Computed values

AgLi3 in No. 225, +2.4% biaxial strain in the (001) plane by MACE-MPA-0 (machine-learned potential) -> strain energy 0.530 meV per atom, mean in-plane stress σ∥ (positive = tensile) 0.271 GPa
Co2CrSi in Fm-3m by PET-OMat-S (machine-learned potential) -> V/N 11 Å3/atom
orthorhombic strontium hydride by optB88-vdW -> hole eff. mass (directional harmonic avg.) 3.495 m_e
fcc iron by PBE (remark: not the ground state) -> electronic density of states near the Fermi level (within about 0.2 eV) 1.569 states/eV per atom, Fermi velocity averaged over the Fermi surface 3.672 10⁵ m/s, degree of spin polarisation around EF 16.33 %, maximum local spin moment 1.075 Bohr magnetons; vs measured: ordered moment 0.7 μB (γ (fcc), for Fe, approximate, metastable γ-Fe at low temperature)
AlSbZr6 in No. 12, +2% biaxial strain in the (001) plane, other dimensions held by PBEsol -> average nearest-neighbour interatomic distance 3.035 Å, distance from antimony to the closest atom in its first coordination shell 3.128 Å, first-shell Sb bond distance (max.) 3.207 Å
O7TaY3 in No. 67 by WC (remark: doubtful: it includes the strain energy of another functional's geometry) -> enthalpy of formation -3.3 eV/atom
hcp tantalum metal in No. 194 by PBE -> density 16.03 g/cc, average nearest-neighbour interatomic distance 2.906 Å, lattice constant a 2.906 Å, length of lattice vector c 5.127 Å, minimum nearest-neighbour distance for Ta 2.906 Å; vs measured: Ta (Im-3m): density 16.68 g/cm³ (298 K, from structural data)
AsSSbTe2, nanosheet, -1.5% biaxial strain in its plane by PBEsol -> calculated band-gap energy 0.9 eV
Al4Be5Fe2 in No. 12, +1.2% biaxial strain in the (001) plane by PBE -> lattice constant a 7.626 Å, unit-cell edge length b 4.425 Å, length of lattice vector c 7.768 Å, density 3.464 g/cc, average nearest-neighbour interatomic distance 2.324 Å, distance from aluminum to the closest atom in its first coordination shell 2.475 Å
Ba2HfO9SrTi2 in No. 65, +2% biaxial strain in the (001) plane by PBE -> V/N 14 Å3/atom
Sn2ScTaO6 in Fm-3m by r2SCAN -> average electron effective mass 0.27 m_e
dimanganese arsenide in No. 189 by optB86b-vdW -> magnetic moment 1.7 μB per atom
WReS2Te2 in P-6m2 by PBE -> electronic density of states near the Fermi level (within about 0.2 eV) 0.384 states/eV per atom
α-beryllium chloride by PBE0@PBE -> calculated minimum vertical band gap 8.863 eV
BiAlN2 in P4/mmm by PBEsol -> calculated band-gap energy 0.0 eV
titanium aluminide in No. 187 by PBEsol -> enthalpy of formation -0.3 eV/atom; vs measured: TiAl (δ): formation enthalpy -73.9 kJ/mol
Ge2HfV in No. 166, on the lattice of HfTiGe2 by PBE -> electronic density of states near the Fermi level (within about 0.2 eV) 0.725 states/eV per atom, Fermi velocity averaged over the Fermi surface 2.273 10⁵ m/s, degree of spin polarisation around EF 52.85 %, maximum local spin moment 0.951 Bohr magnetons, direction-averaged ωp 2.804 eV, in-plane Drude plasma frequency 2.788 eV
InN5Sc2Y2 in No. 160, -0.75% uniaxial strain along [0001] by PET-OMAD-S (machine-learned potential) -> strain energy 0.704 meV per atom, uniaxial stress (+ tensile, − compressive) -2.323 GPa
2H-silicon carbide in No. 186 by MEAM (force field) -> V/N 10 Å3/atom; vs measured: volume 10.34 Å³/atom (diffraction)
ordered In0.5Al0.5P in No. 115, +0.8% biaxial strain in the (001) plane by LDA -> lowest optical-branch frequency at the BZ center (negative for an imaginary mode) 99.90 1/cm
Mo4TaTiW2 in No. 166, -0.5% biaxial strain in the (0001) plane by EAM (force field) -> V/N 16 Å3/atom
MoN3W2 in No. 155, R32 order with 67% unlike pairs by PBEsol -> V/N 10 Å3/atom
Mg2O6ScTa in No. 25 by HSE06 -> calculated band-gap energy 3.9 eV
InAl2P3 in Pmm2, -3.6% biaxial strain in the (010) plane by MS2 -> strain energy 30.74 meV per atom, mean in-plane stress σ∥ (positive = tensile) -6.257 GPa
AlGa2N3 in No. 156 by r2SCAN+D3(BJ)-ATM -> calculated minimum vertical band gap 3.097 eV; vs measured: AlGa2N3 (alloy, P63mc): band gap 4.09 eV (film, photoluminescence peak)
Pt3Th in No. 221 by LDA (remark: without LO-TO splitting) -> maximum zone-center phonon frequency (no LO-TO splitting) 151 1/cm
ordered MoS1.5Se0.5, nanosheet by r2SCAN -> electron affinity χ 4.3 eV
C2TaTi in No. 160 by PBE -> electronic density of states near the Fermi level (within about 0.2 eV) 0.358 states/eV per atom, Fermi velocity averaged over the Fermi surface 4.838 10⁵ m/s
Al5GaP6 in No. 157 by PBE (remark: without LO-TO splitting) -> maximum zone-center phonon frequency (no LO-TO splitting) 427 1/cm
Ti2PtAu in P4/mmm by PET-OMat-S (machine-learned potential) -> enthalpy of formation -0.6 eV/atom
ScAs in Fm-3m, on the lattice of YAs by PBEsol -> Voigt-Reuss-Hill Poisson ratio ν_VRH 0.163, speed of sound (longitudinal, polycrystalline) 4.610 km/s, transverse elastic wave velocity in the polycrystal 2.925 km/s, Debye temperature ΘD from the average sound velocity 333.1 K
ordered Sn0.5Ge0.5Te in No. 5 by PBEsol -> enthalpy of formation -0.2 eV/atom